Computed values

With DFT-PBEsol, we obtain for intermetallic Fe$_2$NiPt (P4/mmm) a net magnetic moment μ of 1.61 μB per atom.
Calculations on intermetallic La$_3$Pd$_4$Pb$_4$ (Immm) with r2SCAN+SOC (remark: doubtful: it includes the strain energy of another functional's geometry) yield a formation energy from the elements of -0.70 eV per atom.
With DFT-PBEsol, we obtain for Pb3BiO6 (R-3) an electronic DOS in a window of about ±0.2 eV centered on the Fermi energy of 0.125 states/eV per atom.
Calculations on 9R perovskite BaSiO$_3$ ((0001)-plane biaxial strain: -0.75%) with rigid-ion Morse (force field) yield a total energy per atom referenced to zero strain of 1.426 meV/atom and a direction-averaged in-plane stress σ$_{ip}$ (positive for tension) of -2.515 GPa.
With DFT-HSE06, we obtain for the lead tin zinc telluride Pb$_2$SnZnTe$_4$ (P4/mmm) (remark: doubtful: it includes the strain energy of another functional's geometry) a formation energy from the elements of -0.30 eV per atom.
Calculations on C$_{18}$Br$_6$ (Fdd2) (under an applied pressure of 3 GPa) with GW (G0W0@PBEsol) yield a calculated minimum vertical band gap of 2.201 eV.
With EAM (force field), we obtain for hcp Al (-1.6% strain applied along the [0001] axis) an average volume per atom of 16.9 A^3/atom. Experimentally, unstrained Al (Fm-3m) has a volume of 16.41 Å³/atom (diffraction).
With HSEsol, we obtain for the calcium nickel oxide Ca$_2$Ni$_2$O$_5$ (P4/mmm) ((110)-plane biaxial strain: +3.6%) (remark: doubtful) a calculated energy gap of 0.70 eV.
With DFT-r2SCAN, we obtain for the vanadium gallium carbide V$_2$GaC (P6$_3$/mmc) ((0001)-plane biaxial strain: +1%) an average volume per atom of 11.9 A^3/atom.
With DFT-PBEsol, we obtain for the magnesium vanadium zirconium oxide MgV$_2$ZrO$_6$ (R3) (ferromagnetic (10-10) planes stacked antiferromagnetically) a net magnetic moment μ of 0.00 μB per atom.
Calculations on Pb2CrWO6 (Fm-3m) with DFT-HSE06 (remark: doubtful: it includes the strain energy of another functional's geometry) yield a formation energy from the elements of -1.70 eV per atom.
Calculations on HgB$_2$C$_8$N$_8$ (P-3m1) (under an applied pressure of 1.5 GPa) with r2SCAN+rVV10 yield a conduction-band effective mass of 1.20 m_0.
Calculations on TiPt$_2$S$_4$Te$_2$ (C2/m) with rev-vdW-DF2 yield a formation energy from the elements of -0.57 eV per atom.
Calculations on Na$_2$ZnSiTe$_4$ (I-4) (under an applied pressure of 2 GPa) with TASK yield a conduction-band effective mass of 0.89 m_0.
With DFT-HSE06, we obtain for ScGe$_2$BiS$_5$ (R3m) a calculated energy gap of 0.33 eV.
With DFT-HSE06, we obtain for MnP-type MoAs (-0.75% strain applied along the [010] axis) an average volume per atom of 15.8 A^3/atom.
With DFT-r2SCAN, we obtain for the rhodium lead sulfide Rh$_3$Pb$_2$S$_2$ (R-3m) (under biaxial strain of +1.6% in the (0001) plane, other dimensions fixed) a calculated energy gap of 0.00 eV.
Calculations on intermetallic TaCoIrNi (Pmmm) with DFT (LDA) yield a net magnetic moment μ of 0.13 μB per atom.
With DFT-PBEsol, we obtain for CoCu (R-3m) a net magnetic moment μ of 0.77 μB per atom.
Calculations on Ga$_2$Sb$_2$NP$_3$ (P3m1) with PET-OMat-S (machine-learned potential) yield a formation energy from the elements of 0.10 eV per atom.
Calculations on intermetallic AuCo$_5$Sn$_6$ (P-3m1) with TPSS yield an electronic DOS in a window of about ±0.4 eV centered on the Fermi energy of 0.681 states/eV per atom, a spin polarization ratio near the Fermi energy of -28.10 % and a maximum atom-resolved spin moment of 1.023 Bohr magnetons.
Calculations on A7 P (R-3m) (-2% biaxial strain in the (0001) plane) with r2SCAN+rVV10 yield a reflectivity at 589 nm of 57.55 %, a refractive index at a wavelength of 589 nm of 4.457, an absorption index k at 589 nm of 3.495, a refractive index at a wavelength of 193 nm of 1.411 and an absorption index k at 193 nm of 3.260. Measurements on unstrained P (white, I-43m) find a refractive index of 2.093 (at 657 nm).
With DFT-HSE06, we obtain for Fe2Pt5Zn (I4/mmm) (spins alternating (110) planes) (remark: doubtful: it includes the strain energy of another functional's geometry) an energy difference E − E(FM start) of 83.72 meV per Fe atom.
With SCAN, we obtain for the sodium lutetium rhodium antimonide NaLuRhSb (F-43m) a calculated energy gap of 0.00 eV.
With DFT-PBEsol, we obtain for Sc$_2$AsSb (P6$_3$/mmc) a lowest q = 0 optical phonon frequency ν$_{opt}$ (minus sign if imaginary) of 78.87 cm-1.
Calculations on CaF2-type NiSi$_2$ ((001)-plane biaxial strain: -0.75%) with SevenNet-l3i5 (machine-learned potential) yield a total energy per atom referenced to zero strain of 0.275 meV/atom and a direction-averaged in-plane stress σ$_{ip}$ (positive for tension) of -0.429 GPa.
Calculations on intermetallic Pt$_7$Ni$_4$ (P-1) with MEAM (force field) (remark: without LO-TO splitting) yield an ω$_{max}$(Γ) of 205 cm-1.
With r2SCAN+SOC, we obtain for intermetallic Hf$_2$RhCu$_3$Al$_2$ (P3m1) a calculated energy gap of 0.00 eV.
With PET-OMat-S (machine-learned potential), we obtain for intermetallic ReIr$_8$ (I4/mmm) (remark: without LO-TO splitting) an ω$_{max}$(Γ) of 196 cm-1.
With MS2, we obtain for Mg$_2$BiSbO$_6$ (R-3) a median optical transition energy of 6.732 eV.
Calculations on D019 Fe$_3$Ge (-1.2% strain applied along the [0001] axis) with DFT-PBEsol yield a cell length a of 5.091 angstrom, a length of lattice vector c of 4.111 angstrom, a crystal density of 8.643 g/cm3, a mean nearest-neighbour distance of 2.499 angstrom, a minimum first-shell distance around Ge of 2.546 angstrom and a distance from Ge to its farthest first-shell neighbor of 2.548 angstrom. In experiments on unstrained Fe3Ge (hexagonal D0_19 (ε), P63/mmc), a = 5.19, c = 4.22 Å.
Calculations on PbHg$_2$SeTe$_2$ (Cm) with r2SCANh yield a calculated minimum vertical band gap of 1.291 eV.